With HSE06, we obtain for the In_i (q = 0) defect in CaIn2PbCl6 (R3) (30-atom cell) (remark: doubtful) a calculated widest band gap in the vicinity of the Fermi level of 0.664 eV. With HSE06, we obtain for the Hg_S (q = 0) defect (site 1 of 4) in Hg2Zn5S4Se3 (Cm) (42-atom cell) a calculated widest band gap in the vicinity of the Fermi level of 0.272 eV and a calculated E_LUMO − E_HOMO of 0.000 eV. Calculations on the V_O (q = 0) defect (next to 1 Pt and 2 Sn) in a sheet of SnPt2O6 (27-atom cell) with HSE06 yield a calculated widest band gap in the vicinity of the Fermi level of 2.472 eV and a calculated E_LUMO − E_HOMO of 2.472 eV. With HSE06, we obtain for MgZn3S2Te2 (Pm) a calculated widest band gap in the vicinity of the Fermi level of 1.677 eV and a calculated E_LUMO − E_HOMO of 1.677 eV. With PBEsol+U, we obtain for a neutral Ba vacancy in BaGd2O4 (Fd-3m) (28-atom cell) a calculated widest band gap in the vicinity of the Fermi level of 3.210 eV and a calculated E_LUMO − E_HOMO of 0.000 eV. Calculations on the V_F (q = 0) defect in BaAlBO3F2 (P63/m) (48-atom cell) with r2SCAN0 yield a calculated widest band gap in the vicinity of the Fermi level of 5.167 eV, a calculated E_LUMO − E_HOMO of 2.849 eV, a total spin moment m_s of the cell of 1 μ_B and a maximum site-projected spin moment of 0.038 μ_B. Experiment gives undoped BaAlBO3F2 (P-62c) an optical gap of 7.52 eV (UV absorption edge). With DD-r2SCANH, we obtain for the S_O defect (site 2 of 3) in RbTaP2O8 (C2/m) (1 in 24) a calculated widest band gap in the vicinity of the Fermi level of 5.568 eV and a calculated E_LUMO − E_HOMO of 5.568 eV. With r2SCAN+rVV10, we obtain for CdZn3O4 (P21) a calculated widest band gap in the vicinity of the Fermi level of 0.755 eV and a calculated E_LUMO − E_HOMO of 0.755 eV. In the lab, CdZn3O4 (alloy, P63mc) shows a band gap of 2.46 eV (film, near-band-edge luminescence). With HSE06, we obtain for the Ru_Ge defect in orthorhombic copper germanate (25% Ru) (remark: not the ground state) a calculated widest band gap in the vicinity of the Fermi level of 1.726 eV, a calculated E_LUMO − E_HOMO of 1.726 eV and a maximum site-projected spin moment of 0.739 μ_B. As measured, undoped CuGeO3 (Pmma) has an optical gap of 3.5 eV (roughly, at an unstated temperature, from the absorption edge). Calculations on Sn substituting for P in BaFe2P2O8 (R-3) (25% Sn) with r2SCAN+rVV10 yield a calculated widest band gap in the vicinity of the Fermi level of 0.628 eV. Measurements on undoped BaFe2P2O8 (R-3) find an optical gap of 1.5 eV (optical spectroscopy). With HSE06, we obtain for a neutral In interstitial in InAl5As6 (R3) (24-atom cell) a calculated widest band gap in the vicinity of the Fermi level of 0.913 eV and a calculated E_LUMO − E_HOMO of 0.000 eV. Calculations on the Te_S (q = 0) defect (site 1 of 3) in Cd4Hg2S5Te (C222) (24-atom cell) with GW (G₀W₀@r2SCAN) yield a calculated widest band gap in the vicinity of the Fermi level of 0.976 eV and a calculated E_LUMO − E_HOMO of 0.976 eV. With HSE06, we obtain for the Sc_In (q = 0) defect (site 4 of 4) in ScIn4AlN6 (C2) (36-atom cell) a calculated widest band gap in the vicinity of the Fermi level of 2.211 eV and a calculated E_LUMO − E_HOMO of 2.211 eV. Calculations on C substituting for N (site 6 of 8) in Ga2AlB5N8 (R3m) (3.12% C) with PBEsol yield a calculated widest band gap in the vicinity of the Fermi level of 1.071 eV and a calculated E_LUMO − E_HOMO of 0.000 eV. With HSE06, we obtain for Mg2WO5 (Cmcm) a calculated widest band gap in the vicinity of the Fermi level of 4.003 eV and a calculated E_LUMO − E_HOMO of 4.003 eV. Calculations on wurtzite beryllium oxide with r2SCANh yield a calculated widest band gap in the vicinity of the Fermi level of 9.537 eV and a calculated E_LUMO − E_HOMO of 9.537 eV. When BeO (P63mc) is measured, the band gap is 10.59 eV (ground-state structure, not zinc-blende). Calculations on the Te_I defect in cesium magnesium iodide (P63/mmc) (1 in 18) with M06-SX yield a calculated widest band gap in the vicinity of the Fermi level of 2.521 eV, a calculated E_LUMO − E_HOMO of 1.517 eV, a total spin moment m_s of the cell of 1 μ_B and a maximum site-projected spin moment of 0.577 μ_B. When undoped CsMgI3 (CsNiCl3 type, P63/mmc) is measured, the band gap is 4.8 eV (approximate value). Calculations on Cd substituting for Zn in ZnSb2 (P43212) (1 in 8) with HSE12 yield a calculated widest band gap in the vicinity of the Fermi level of 1.386 eV and a calculated E_LUMO − E_HOMO of 1.386 eV. Calculations on sulfur (P32) with HSE06+D3(BJ) yield a calculated widest band gap in the vicinity of the Fermi level of 3.049 eV and a calculated E_LUMO − E_HOMO of 3.049 eV. When S (Fddd) is measured, the band gap is 2.65 eV (direct). Calculations on the Sb_Se defect (site 3 of 3) in Si2SSe3 (Cm) (1 in 18) with GW (G₀W₀@r2SCAN) yield a calculated widest band gap in the vicinity of the Fermi level of 2.065 eV and a calculated E_LUMO − E_HOMO of 2.065 eV. With HSE06, we obtain for the P_N defect (site 5 of 8) in YSc3Al4N8 (Cm) (12.5% P) a calculated widest band gap in the vicinity of the Fermi level of 2.333 eV and a calculated E_LUMO − E_HOMO of 2.333 eV. Calculations on SrGa4O7 (Pmn21) with PBEsol0 yield a calculated widest band gap in the vicinity of the Fermi level of 5.086 eV and a calculated E_LUMO − E_HOMO of 5.086 eV. Calculations on zinc aluminate spinel with HSE06 yield a calculated widest band gap in the vicinity of the Fermi level of 5.989 eV and a calculated E_LUMO − E_HOMO of 5.989 eV. With PBEsol+D3, we obtain for silver aluminum telluride (I-42d) a calculated widest band gap in the vicinity of the Fermi level of 1.306 eV and a calculated E_LUMO − E_HOMO of 1.306 eV. Measurements on it find a band gap of 2.27 eV (300 K, room-temperature measurement quoted from Tell et al.).